| crystal | space group | case | lab value | theory | remark | result |
|---|---|---|---|---|---|---|
| SrBi2O6 | P-31m | - | volume = 15.77 Å³/atom (diffraction) | DFT-PBEsol | - | average volume per atom 16 Å³/atom |
| β-manganese(II) sulfide | - | - | - | r²SCAN+D4 | in its own antiferromagnetic order | magnetic moment 0.0 μB/atom |
| perovskite YTiO3 | Pnma | - | highest zone-centre phonon = 650 cm⁻¹ (single crystal, 80 K, polarized Raman scattering) | B3LYP | without LO-TO splitting | highest-frequency Γ mode without LO–TO splitting 651 cm^-1 |
| uranium diarsenide | P4/nmm | - | formation enthalpy = -251 kJ/mol, or -0.8671 eV/atom (298 K) | AM05 | - | heat of formation -0.6 eV/atom |
| LaRh | Cmcm | on the r2SCAN structure | formation enthalpy = -113 kJ/mol (298 K, high temperature calorimetry) | RPA | - | heat of formation -0.6 eV/atom |
| tetragonal pentavanadium trisilicide | - | - | a = 9.431, c = 4.756 Å (tetragonal) | vdW-DF-cx | - | a-axis length 9.335 Å; c 4.689 Å |
| Fe3Al2Si3O12 | Ia-3d | - | volume = 9.57 Å³/atom (293 K, diffraction) | DFT-r2SCAN | - | average volume per atom 10 Å³/atom |
| zinc-blende aluminum arsenide | F-43m | using the r²SCAN-relaxed structure | band gap = 2.2 eV (298 K) | LAK | - | computed energy band gap 2.2 eV |
| hexagonal praseodymium sesquioxide | - | using the r²SCAN-relaxed structure | band gap = 3.8 eV (hexagonal) | r²SCAN+U, with Pr³⁺ and U = 5 eV | - | computed energy band gap 3.4 eV |
| 3R-cuprous chromite | - | - | bulk modulus = 156.7 GPa (powder, high-pressure X-ray diffraction) | optB86b-vdW | - | bulk modulus 155 GPa |
| BiSeI | Pnma | on the r2SCAN+rVV10 structure | BiSeI (Pnma): smallest direct gap = 1.39 eV (film, room-temperature photoluminescence peak) | mBJ | - | computed Eg (direct) 2.01 eV |
| C49 zirconium disilicide | - | - | a = 3.697, b = 14.74, c = 3.666 Å (powder, Debye-Scherrer X-ray diffraction, on the paper's own axes) | r²SCAN0 | - | a-axis length 3.678 Å; b 14.775 Å; c 3.644 Å |
| C14 zirconium dialuminide | - | - | a = 5.271, c = 8.758 Å (C14) | BEEF-vdW | - | a-axis length 5.291 Å; c 8.758 Å |
| β-MgMoO4 | C2/m | - | band gap = 4.97 eV (single crystal, optical absorption edge) | MS2 | - | computed energy band gap 4.0 eV |
| chalcopyrite AgGaS2 | I-42d | on the r2SCAN structure | band gap = 2.73 eV | an optimally tuned hybrid with spin-orbit coupling | - | computed Eg (direct) 2.62 eV |
| AlB2-type tantalum diboride | - | - | volume = 8.93 Å³/atom (diffraction) | BEEF-vdW | - | average volume per atom 9 Å³/atom |
| chromous chloride | Pnnm | - | a = 6.621, b = 5.957, c = 3.48 Å (diffraction, on the paper's own axes) | MS2 | - | a-axis length 6.108 Å; b 6.769 Å; c 3.441 Å |
| zinc-blende gallium(III) phosphide | - | using the r²SCAN-relaxed structure | band gap = 2.3 eV (p-type) | evGW0 | - | computed energy band gap 2.5 eV |
| pyrite-type NiS2 | Pa-3 | - | - | r²SCANh | - | stiffness matrix element C33 187 GPa; stiffness matrix element C44 70.1 GPa; stiffness matrix element C66 70.1 GPa |
| calcite-type GaBO3 | R-3c | on the r2SCAN structure | - | B3LYP | - | computed energy band gap 6.5 eV |
| ZrW2O8 | P213 | - | C44 = 26.2 GPa (alpha, cubic, single crystal, 300 K, pulse-echo ultrasound) | DFT-r2SCAN | - | stiffness matrix element C33 155 GPa; stiffness matrix element C44 27.4 GPa; stiffness matrix element C66 27.4 GPa |
| beta-Ga2O3 | C2/m | - | shear modulus = 88 GPa (β, single crystal), Young's modulus = 261 GPa (β, single crystal, nanomechanical resonators), Poisson's ratio = 0.31 (single crystal, resonant ultrasound spectroscopy) | vdW-DF3-opt2 | - | effective isotropic shear modulus μ 71.0 GPa; orientation-averaged Young's modulus 186 GPa; aggregate Poisson's ratio 0.309; stiffness matrix element C11 216 GPa; stiffness matrix element C12 112 GPa; stiffness matrix element C13 124 GPa |
| PdPb2 | I4/mcm | - | - | DFT-PBEsol | - | heat of formation -0.2 eV/atom |
| Pd3Pb | Pm-3m | - | formation enthalpy = -118.4 kJ/mol (high-temperature direct synthesis calorimetry) | DFT-HSE06 | - | heat of formation -0.4 eV/atom |